Computed values

Within PBEsol, InNbS2 (P-6m2) is found to have an average volume per atom of 19.2 A^3/atom.
orthorhombic H2 Na1 Pd3 (Cmmm) was studied in r2SCAN, where its volumetric mass density equals 7.05 g/cc, its cohesive energy Ec equals 2.99 eV per atom and its DOS(EF) equals 0.25 per eV per atom.
Within r2SCAN, hexagonal Pb1 Sr2 (P63/mmc) is found to have an average volume per atom of 37.2 A^3/atom. In the lab, Pb1 Sr2 (Pnma) shows a volume of 38.47 Å³/atom (diffraction).
Within phonons alone in r²SCAN, at 300 K, trigonal As2 Ca1 Cu2 Na1 (P-3m1) is found to have an electron mean free path λ at room temperature (r2SCAN) of 20.1 nm.
monoclinic Cu1 Na2 O4 Ta1 (P2/c) was studied in r2SCAN, where its magnetization M equals 0.00 Bohr magnetons per atom.
Within r²SCAN+U, rhombohedral F6 Fe1 Li2 Tl1 (R-3) is found to have a volumetric mass density of 4.81 g/cc and a signed distance to the hull of all other phases (positive above) of 51 meV atom⁻¹.
Within a learned potential, which relaxed it where DFT didn't, cubic Ag3 O4 Pb1 (Pm-3m) is found to have a relaxed volume (MLIP only) of 12.96 A^3/atom, a formation energy ΔEf predicted by a machine-learned interatomic potential (MLIP) for its own relaxed structure of -0.219 eV per atom and an energy above the convex hull after relaxation with a machine-learned potential alone of 203 meV atom⁻¹.
Within PBE, for the best-conducting or the mean polarisation, hexagonal As1 Cu1 Na1 (P63/mmc) (wavelength: 1550, thickness: 10) is found to have a lowest plasmon energy for the most conductive or the average polarisation of 2.22 eV.
trigonal La1 Li1 Po2 (P3m1) was studied in r²SCAN+rVV10, where its computed Eg^dir equals 2.14 eV.
monoclinic K2 Lu1 S4 Sc1 (P2/m) was studied in a calculation of effective masses (r²SCAN on HSE06's structure, without spin-orbit coupling), where its effective hole mass mh* along the direction of smallest mass equals 0.56 m_e, its effective hole mass mh* along the direction of largest mass equals 4.69 m_e, its VB1–VB2 splitting at the VBM equals 0.00 eV, its smallest splitting between the lowest and next conduction bands near the conduction band minimum equals 0.03 eV, its minimum energy spacing between the highest and second-highest valence bands near the band edge equals 0.00 eV and its average effective mass of the heavier carrier (r2SCAN) equals 0.80 m_e.
NbSbS2 (P63/mmc) was studied in r²SCAN+rVV10, where its width of the spectral range with hyperbolic behavior equals 0.78 eV, its chroma √(a*² + b*²) equals 3, its L* equals 75, its a* equals 3, its CIELAB yellow-blue coordinate b* equals 0.00 and its lowest of the three principal plasma energies equals 1.20 eV.
Within r2SCAN, hexagonal In1 Pa1 Pt1 (P-62m) is found to have a computed E_gap of 0.00 eV.
ThRu3C (Pm-3m) was studied in r2SCAN, where its formation energy from the elements equals -0.30 eV per atom.
HfSnO3 (R3m) was studied in r2SCAN, where its average volume per atom equals 14.4 A^3/atom.
trigonal barium silicide was studied in r2SCAN, where its magnetization M equals 0.00 Bohr magnetons per atom.
Within r2SCAN, orthorhombic F4 O1 Pb3 (Imm2) is found to have a magnetization M of 0.00 Bohr magnetons per atom.
cubic Na2 O3 Pb2 (I213) was studied in r2SCAN, where its effective hole mass mh* along the direction of largest mass equals 0.23 m_e, its VB1–VB2 splitting at the VBM equals 2.10 eV, its smallest splitting between the lowest and next conduction bands near the conduction band minimum equals 0.59 eV, its minimum energy spacing between the highest and second-highest valence bands near the band edge equals 1.91 eV and its average effective mass of the heavier carrier equals 0.39 m_e.
Within r2SCAN, tetragonal Li1 Na2 S4 Ta1 (I-42m) is found to have a magnetization M of 0.00 Bohr magnetons per atom.
orthorhombic polonium(IV) oxide (Pbcn) was studied in r2SCAN, where its volumetric mass density equals 8.54 g/cc, its signed distance to the hull of all other phases (positive above) equals 11 meV atom⁻¹ and its cohesive energy Ec equals 3.69 eV per atom. As measured, PoO2 (Fm-3m) has a density of 8.96 g/cm³.
Within r2SCAN, orthorhombic calcium silicon nitride (Pbca) (remark: without LO-TO splitting) is found to have a maximum zone-center phonon frequency (no LO-TO splitting) of 1025 cm^-1.
Within r2SCAN, tetragonal Hf1 Sb1 V1 (I4/mmm) (wavelength: 480, thickness: 10) is found to have a chroma √(a*² + b*²) of 6, a solar absorptivity of a planar surface of 47 %, a daylight transmission through a film of thickness 10 nm of 26 % and a width of the spectral range with hyperbolic behavior of 0.00 eV.
orthorhombic Bi1 Ca2 N1 (Cmcm) was studied in r²SCAN+rVV10, where its volumetric mass density equals 5.51 g/cc, its cohesive energy Ec equals 3.84 eV per atom and its DOS(EF) equals 0.149 per eV per atom.
Within PBEsol, from the optical spectrum, CaNi2Zn2 (I4/mmm) (wavelength: 633, thickness: 10) is found to have an ωp,intra of 4.70 eV.
Within HSE06, LaLuBi2O6 (R3) is found to have a computed E_gap of 4.19 eV.
ThPtSn (F-43m) was studied in r2SCAN, where its computed E_gap equals 0.87 eV.
Within r²SCAN, with a core hole, hexagonal P1 Pa1 Rh1 (P-6m2) (element: Rh) is found to have a site-averaged rhodium 3d5/2 XPS binding energy calculated with a core hole of 307.59 eV and a ΔEB of Rh 3d5/2 (max − min over sites) of 0.00 eV.
Within r²SCAN+rVV10, trigonal rubidium hexachlorohafnate (P-3m1) is found to have a volumetric mass density of 3.76 g/cc, a signed distance to the hull of all other phases (positive above) of 8 meV atom⁻¹ and a cohesive energy Ec of 4.16 eV per atom.
Within r²SCAN+D4, YSeF (Pmmn) is found to have a magnetization M of 0.00 Bohr magnetons per atom.
Within r2SCAN, monoclinic Br4 Ca1 Pb1 (P21/c) is found to have a conduction-band density of states effective mass of 1.07 m_e, an electron effective mass in the lightest direction of 0.73 m_e, a m*e along the heaviest axis of 3.46 m_e, an energy of the next band above the CBM at the same k-point, relative to the CBM of 0.16 eV, a hole DOS mass of 0.90 m_e and an effective hole mass mh* along the direction of smallest mass of 0.56 m_e.
Within HSE06, monoclinic sodium hexahydroaluminate (P21/c) is found to have a computed E_gap of 4.06 eV.
corundum-type In2O3 (R-3c) was studied in r2SCAN, where its magnetization M equals 0.00 Bohr magnetons per atom.
tetragonal B4 Co4 Lu1 (P42/n) was studied in a learned potential, quasi-harmonic to first order, on a structure that the potential relaxed and DFT didn't, where its orientationally averaged coefficient of linear thermal expansion α at room temperature from a machine-learned interatomic potential equals 7.1 ppm/K, its linear thermal expansivity α averaged over 300–1000 K with a machine-learned force field equals 8.6 ppm/K, its average Grüneisen parameter at room temperature from a machine-learning potential equals 1.46, its thermal pressure coefficient at room temperature from a machine-learning potential equals 4.58 MPa/K, its a-axis CTE at room temperature (MLIP) equals 7.3 ppm/K and its linear thermal expansion coefficient along the b axis at room temperature from a machine-learned potential equals 7.3 ppm/K.